DFT (PBEsol) predicts that Sc substituting for Zn in InGaZnO4 (R3m) (1 in 4) has a calculated maximum gap around the Fermi energy of 1.388 eV and a calculated gap between the highest occupied and lowest unoccupied levels of 0.000 eV. Experimentally, undoped InGaZnO4 (R-3m) has a band gap of 3.5 eV (single crystal). HSE06 hybrid DFT predicts that a neutral N vacancy (5-fold site) in Zr2N2O (C2/m) (30-atom cell) has a calculated maximum gap around the Fermi energy of 1.363 eV and a calculated gap between the highest occupied and lowest unoccupied levels of 0.000 eV. r2SCAN+SOC gives CdF2 (P42/mnm) a calculated maximum gap around the Fermi energy of 3.554 eV and a calculated gap between the highest occupied and lowest unoccupied levels of 3.554 eV. As measured, CdF2 (Fm-3m) has a band gap of 8.0 eV (approximate). r2SCAN meta-GGA gives a C-for-N substitution in biphosphammite (H6PNO4) (1 in 4) a calculated maximum gap around the Fermi energy of 5.835 eV and a calculated gap between the highest occupied and lowest unoccupied levels of 0.000 eV. In experiments on undoped H6PNO4 (I-42d), the optical gap is 6.8 eV (approximate one-photon absorption edge). HSE06 hybrid DFT gives a neutral vacant Te site (site 1 of 3) in BeHg6Te7 (R3) (28-atom cell) a calculated maximum gap around the Fermi energy of 1.178 eV and a calculated gap between the highest occupied and lowest unoccupied levels of 1.178 eV. PBE0-1/3 gives WCl4 (C2/m) (remark: doubtful) a calculated maximum gap around the Fermi energy of 2.431 eV. DFT-LDA predicts that a Na-for-Pb substitution (site 3 of 5) in Pb5SnS2Te4 (Pm) (1 in 10) has a calculated maximum gap around the Fermi energy of 0.455 eV and a calculated gap between the highest occupied and lowest unoccupied levels of 0.000 eV. HSE12s predicts that YCoF5 (C2/c) has a calculated maximum gap around the Fermi energy of 6.594 eV, a calculated gap between the highest occupied and lowest unoccupied levels of 6.594 eV and a highest spin moment of any atom of 2.754 μ_B. MS0 predicts that Ta substituting for Ag in delafossite AgAlO2 (R-3m) (1 in 7) has a calculated maximum gap around the Fermi energy of 0.529 eV and a calculated gap between the highest occupied and lowest unoccupied levels of 0.179 eV. In experiments on undoped AgAlO2 (3-layer polytype, R-3m), the band gap is 3.2 eV (powder, diffuse reflectance). RS-DDH predicts that BeTe (F-43m) has a calculated maximum gap around the Fermi energy of 2.816 eV and a calculated gap between the highest occupied and lowest unoccupied levels of 2.816 eV. As measured, BeTe (F-43m) has a band gap of 2.8 eV (zinc blende, 300 K, indirect, optical reflection). rVV10 predicts that 3R-LaCuO2 has a calculated maximum gap around the Fermi energy of 2.422 eV and a calculated gap between the highest occupied and lowest unoccupied levels of 2.422 eV. RS-DDH predicts that an As-for-Ge substitution in half-Heusler VCoGe (1 in 8) (remark: doubtful: the run may have ended in a false, metastable or unconverged electronic or spin state) has a calculated maximum gap around the Fermi energy of 0.980 eV, a total magnetic moment per cell of 0.250 μ_B and a highest spin moment of any atom of 0.058 μ_B.